{"compound": "rhombohedral ScAlO3", "space_group": "R3c", "method": "GGA-PBEsol", "hole mass (harmonic mean over directions) [m_e]": 1.070}
{"compound": "tetragonal BaMnPAs", "space_group": "I4/mmm", "method": "TPSS", "remark": "doubtful", "density of states within about 0.2 eV of the Fermi level [states/eV per atom]": 0.263}
{"compound": "antiperovskite Co3SnC", "system": "(001) in-plane biaxial strain of +1.2%", "method": "PET-OMat-S (machine-learned potential)", "energy relative to the unstrained cell [meV/atom]": 3.214, "mean in-plane stress, positive in tension [GPa]": 3.731}
{"compound": "trigonal Ge3As4", "space_group": "P31c", "method": "PET-MAD-S 1.6 (machine-learned potential)", "remark": "without LO-TO splitting", "highest zone-center phonon [cm-1]": 282}
{"compound": "tetragonal HfNbC2", "space_group": "P4/mmm", "method": "GGA-PBE", "formation energy [eV/atom]": -0.81}
{"compound": "orthorhombic ordered Hf0.25Ti0.75Si2", "space_group": "C222", "system": "-3.6% (001) biaxial strain, out-of-plane dimension fixed", "method": "GGA-PBE", "density of states within about 0.4 eV of the Fermi level [states/eV per atom]": 0.329, "mean in-plane stress, positive in tension [GPa]": -18.64}
{"compound": "orthorhombic Ni3Fe", "space_group": "Pmmn", "method": "GGA-PBE", "density of states within about 0.2 eV of the Fermi level [states/eV per atom]": 0.891, "spin polarisation near the Fermi level [%]": -63.79, "largest spin moment on one atom [μB]": 2.844, "energy relative to the Pm-3m structure [meV/atom]": 18.12, "experimental value": "Ni3Fe (Cu3Au type, Pm-3m): ordered moment 2.97 μB (for Fe, ordered, neutron diffraction)"}
{"compound": "MgCd2Zn3O6", "space_group": "P3m1", "method": "MACE-MPA-0 (machine-learned potential)", "remark": "without LO-TO splitting", "highest zone-center phonon [cm-1]": 548}
{"compound": "tetragonal HfW2VN2", "space_group": "P4mm", "system": "external pressure of 2 GPa", "method": "PET-OMat-S (machine-learned potential)", "volume [Å³/atom]": 12.2}
{"compound": "tetragonal RuPd", "space_group": "P4/mmm", "method": "GGA-PBE", "computed band gap [eV]": 0.00}
{"compound": "monoclinic NbTi3O8", "space_group": "C2/m", "system": "+2.4% (001) biaxial strain, out-of-plane dimension fixed", "method": "GGA-PBE", "remark": "doubtful: the average over energy may be far from the value at the Fermi level itself, and can even change the other way", "density of states within about 0.4 eV of the Fermi level [states/eV per atom]": 0.362, "spin polarisation near the Fermi level [%]": 40.97}
{"compound": "monoclinic Y2TaNbO8", "space_group": "C2", "system": "+3% [010] uniaxial strain", "method": "GGA-PBE", "volume [Å³/atom]": 12.7}
{"compound": "NiCu2Zn", "space_group": "P4/mmm", "system": "-3% uniaxial strain along [001]", "method": "GGA-PBE", "volume [Å³/atom]": 11.9, "experimental value": "unstrained NiCu2Zn (P4/mmm): volume 12.01 Å³/atom (diffraction)"}
{"compound": "monoclinic H2InCrO4", "space_group": "Pm", "method": "r²SCAN", "remark": "doubtful: it includes the strain energy of another functional's geometry", "formation energy [eV/atom]": -1.74}
{"compound": "h-BN", "space_group": "P63/mmc", "system": "+3% uniaxial strain along [1-100]", "method": "rev-vdW-DF2", "lattice constant a [Å]": 2.563, "lattice constant c [Å]": 6.560, "density [g/cm³]": 2.249, "mean distance to the nearest neighbour [Å]": 1.458, "shortest distance from N to its first shell of neighbours [Å]": 1.458, "longest distance from N to its first shell of neighbours [Å]": 1.484, "experimental value": "unstrained BN (hexagonal (layered), P63/mmc): a = 2.504, c = 6.661 Å; unstrained BN (hexagonal, P63/mmc): density 2.27 g/cm³ (theoretical density)"}
{"compound": "tetragonal Cd2MgMoO6", "space_group": "I4/m", "system": "using the Sr2MgMoO6 cell parameters", "method": "TPSS", "computed band gap [eV]": 1.52}
{"compound": "orthorhombic AgGaSeS", "space_group": "I212121", "system": "(001) in-plane biaxial strain of -1%", "method": "r²SCAN", "volume [Å³/atom]": 22.9}
{"compound": "4H diamond (C)", "space_group": "P63/mmc", "system": "+0.8% uniaxial strain along [0001]", "method": "B3PW91", "computed band gap [eV]": 6.72, "experimental value": "unstrained C (diamond, Fd-3m): band gap 5.3 eV (298 K)"}
{"compound": "monoclinic ordered Hf0.5Ti0.5O2", "space_group": "P21/m", "system": "external pressure of 1.5 GPa", "method": "GGA-PBE", "remark": "doubtful", "electron effective mass [m_e]": 2.58}
{"compound": "AgInS2", "space_group": "Fdd2", "method": "PET-OMAD-S (machine-learned potential)", "volume [Å³/atom]": 23.9, "experimental value": "AgInS2 (R-3m): volume 19.76 Å³/atom (diffraction)"}
{"compound": "Ga3AlAs4", "space_group": "Amm2", "system": "at 8 GPa", "method": "GFN1-xTB (tight binding)", "volume [Å³/atom]": 21.1}
{"compound": "trigonal ZrS2", "space_group": "P-3m1", "method": "PBE+D3(BJ)", "lowest optical phonon at the zone centre (negative if imaginary) [cm⁻¹]": 157.8}
{"compound": "rhombohedral Mg2Pb2TeSe3", "space_group": "R3m", "method": "PBE0", "computed band gap [eV]": 2.29}
{"compound": "MgS", "space_group": "P63mc", "system": "-0.5% uniaxial strain along [1-100]", "method": "GGA-PBE", "mean transverse strain [%]": 0.170}